Calculated properties

When scandium sesquitelluride (R-3m, #166) is calculated with PBE+D3(BJ), the lattice constant a is 4.062 Å and the lattice constant c is 29.85 Å.

We ran PBE0@PBE on a 2D sheet of ZrHf$_{2}$Se$_{6}$ (C2/m, #12) (2 ML) and found that its calculated band gap is 1.8 eV.

We ran LDA on AlAgLi$_{2}$N$_{2}$ (Pmn2$_{1}$, #31) and found that its calculated band gap is 0.3 eV.

We ran GFN1-xTB (tight binding) on GeSi$_{5}$C$_{5}$Sn (P3m1, #156) and found that its density of states within about 0.4 eV of the Fermi level is 0.078 states/eV per atom.

When Ga$_{3}$InP$_{3}$As (P3m1, #156) is calculated with MS2, the calculated widest gap near the Fermi level is 1.208 eV and the calculated gap between filled and empty levels is 1.208 eV.

We ran PBEsol on a NiIrTi$_{2}$Ge$_{2}$(100) slab (Pmn2$_{1}$, #31) (7.7 Å slab) (remark: doubtful: it includes the strain energy of another functional's geometry) and found that its surface energy is 2.2 J/m².

We ran LDA on AlIn$_{3}$P$_{3}$Sb (Aem2, #39) and found that its calculated band gap is 0.2 eV.

We ran SevenNet-l3i5 (machine-learned potential) on GaIn$_{4}$Sb$_{5}$ (R3m, #160) and found that its bulk modulus is 36 GPa.

We ran PBEsol+D3(BJ) on Al$_{3}$InO$_{6}$ (R3, #146) and found that its calculated band gap is 3.4 eV.

When a neutral Br vacancy (next to 1 Ge) in Cs2Ge2Br3I3 (Cm) (30-atom cell, from the pure elements) is calculated with PBEsol, the formation energy is 2.8 eV.

We ran PBEsol on an AlGaInAs$_{3}$(11-20) slab (P3m1, #156) (4.1 Å slab) and found that its electron affinity is 3.7 eV.

When Pb incorporated on the Ga sublattice (PbGa) in GaInS$_{3}$ (R3c, #161) (1 in every 8 substituted) is calculated with BLYP (remark: doubtful: it includes the strain energy of another functional's geometry), the substitution energy is 0.5 eV.

When an In$_{3}$PAs$_{2}$(100) slab (Imm2, #44) (4.3 Å slab) is calculated with HSE06, the ionization energy is 5.6 eV.

We ran r2SCAN on Ge$_{3}$Si$_{3}$N$_{8}$ (P-6, #174) and found that its volume is 11 Å³ per atom.

When neutral interstitial B (B$_{i}$) in half-Heusler yttrium platinum bismuth (24-site supercell, all Δμ = 0 relative to the elemental phases) is calculated with r2SCAN, the formation energy is 3.9 eV.

We ran r2SCAN on Ge3Sn3Si2 (Cm) (remark: doubtful: it includes the strain energy of another functional's geometry) and found that its energy of mixing from Ge3Si5 and Ge3Sn5 in the Cm structure is 67.94 meV/atom.

When Au3InGa2Sb2 (Pmm2) is calculated with PBE, the formation energy is -0.1 eV per atom.

When BiSbSTe$_{2}$ (C2/m, #12) is calculated with PET-OMAD-S+D3(BJ) (machine-learned potential) (remark: without LO-TO splitting), the highest zone-center phonon is 226 cm⁻¹.

When Ti2GeSi3 (P2/c) is calculated with r2SCAN, the density of states within about 0.4 eV of the Fermi level is 0.335 states/eV per atom.

We ran PBEsol on a Hg$_{2}$SeTe(110) slab (Pmc2$_{1}$, #26) (7.7 Å slab) and found that its surface energy is 0.1 J/m².

When a chalcopyrite copper indium selenide(110) slab (I-42d, #122) (10.2 Å slab) is calculated with LDA, the ionization energy is 5.1 eV. Experimentally, CuInSe2 (I-42d) has an ionisation energy of 5.65 eV (single crystal, (011) face, photoelectron spectroscopy).

When BiMg$_{2}$Sb$_{3}$O$_{12}$ (Cmm2, #35) is calculated with PBEsol, the hole mass (harmonic mean over directions) is 1.536 m_e, the shear modulus (Hill average) is 86.18 GPa, the Young's modulus (Hill average) is 219.5 GPa, the highest zone-centre vibration of the computed cell is 739.1 cm⁻¹, the energy of mixing from MgBi2O6 and MgSb2O6 in the P42/mnm structure is 3.415 meV/atom and the Poisson's ratio (Hill average) is 0.274.

When a 2D sheet of tantalum(IV) sulfide is calculated with LDA, the density of states within about 0.4 eV of the Fermi level is 0.465 states/eV per atom.

We ran r2SCAN on Ge substituting for Ga in InGaAl2N4 (P-42m) (under +1% of biaxial strain in the (001) plane, 1 in 4) (remark: doubtful) and found that its substitution energy is 2.3 eV.

We ran HSE06@PBE on tetragonal strontium hafnium oxide and found that its calculated smallest direct gap is 6.005 eV. Experiment gives SrHfO3 (Pnma) a band gap of 6.1 eV (film, spectroscopic ellipsometry).

When CuMnAl$_{2}$ (P4/mmm, #123) is calculated with PBEsol, the density of states within about 0.2 eV of the Fermi level is 0.454 states/eV per atom, the mean Fermi velocity is 4.288 10⁵ m/s, the spin polarisation near the Fermi level is -16.38 % and the largest spin moment on one atom is 2.061 μB.

We ran LDA on potassium hexafluoronickelate (Fm-3m, #225) and found that its calculated band gap is 1.6 eV.

When P substituting for S in Co3Sn2S2 (R-3m) (1 in 8) is calculated with PBEsol, the net spin moment of the cell is 3 μB and the largest spin moment on one atom is 0.281 μB.

We ran PBE on SiGe (Pmma, #51) and found that its volume is 22 Å³ per atom.

When TaAsBr (R3m, #160) is calculated with r2SCAN (remark: doubtful: it includes the strain energy of another functional's geometry), the formation energy is -0.5 eV per atom.

We ran PBEsol on a GaNiPdAs(100) slab (Pmn2$_{1}$, #31) (5.2 Å slab) and found that its surface energy is 1.4 J/m².

When MgZnSe2 (P-4m2) is calculated with HSE06, the calculated widest gap near the Fermi level is 2.784 eV and the calculated gap between filled and empty levels is 2.784 eV.